Simulation summary

With rSCAN, we obtain for magnesium-site copper in magnesium aluminate spinel (12.5% Cu-doped) (remark: doubtful: the run may have ended in a false, metastable or unconverged electronic or spin state) a calculated largest spacing between adjacent energy levels near the Fermi level of 4.502 eV and a calculated E_gap (HOMO-LUMO) of 0.000 eV.
With PBE0, we obtain for a neutral sulfur-site vacancy (2-fold site) in AlGaS2Se (Cm) (30-atom host supercell) a calculated largest spacing between adjacent energy levels near the Fermi level of 3.417 eV and a calculated E_gap (HOMO-LUMO) of 3.417 eV.
Calculations on a neutral Sb-on-In antisite (next to 3 P and 1 Sb) in In5P2As2Sb (Cm) (30-atom cell) with PBE0 yield a calculated largest spacing between adjacent energy levels near the Fermi level of 1.052 eV and a calculated E_gap (HOMO-LUMO) of 1.052 eV.
Measurements on InAs (wurtzite, P63mc) find a band gap of 0.48 eV (nanostructure, 10 K, polarized photocurrent spectroscopy). With CAM-B3LYP, we obtain for WZ indium arsenide a calculated largest spacing between adjacent energy levels near the Fermi level of 2.618 eV and a calculated E_gap (HOMO-LUMO) of 2.618 eV.
With OFR2, we obtain for zinc-site silver in Al2GeN4Zn (I-42m) (1-in-5 replacement) a calculated largest spacing between adjacent energy levels near the Fermi level of 2.078 eV and a calculated E_gap (HOMO-LUMO) of 0.000 eV.
With TASK, we obtain for Al8As3P5 (Cm) a calculated largest spacing between adjacent energy levels near the Fermi level of 2.801 eV and a calculated E_gap (HOMO-LUMO) of 2.801 eV.
Calculations on Hf4SSe7 (P3m1) with HSE06+D3(BJ) yield a calculated largest spacing between adjacent energy levels near the Fermi level of 1.135 eV and a calculated E_gap (HOMO-LUMO) of 1.135 eV.
Calculations on Cd6O8Sn (Fm-3m) with HSE yield a calculated largest spacing between adjacent energy levels near the Fermi level of 1.445 eV and a calculated E_gap (HOMO-LUMO) of 1.445 eV.
Calculations on selenium-site phosphorus (site 4 of 4) in Ga3SSe2 (P3m1) (1-in-12 replacement) with LDA yield a calculated largest spacing between adjacent energy levels near the Fermi level of 0.368 eV and a calculated E_gap (HOMO-LUMO) of 0.000 eV.
Calculations on InSiTe3 (P-31m) with optB86b-vdW yield a calculated largest spacing between adjacent energy levels near the Fermi level of 0.363 eV and a calculated E_gap (HOMO-LUMO) of 0.363 eV.
Calculations on AlF5KRb (Pmmm) with HSE yield a calculated largest spacing between adjacent energy levels near the Fermi level of 8.482 eV and a calculated E_gap (HOMO-LUMO) of 8.482 eV.
Calculations on RbC3O3 (C2/m) with MN12-SX yield a calculated largest spacing between adjacent energy levels near the Fermi level of 2.303 eV and a calculated E_gap (HOMO-LUMO) of 1.526 eV.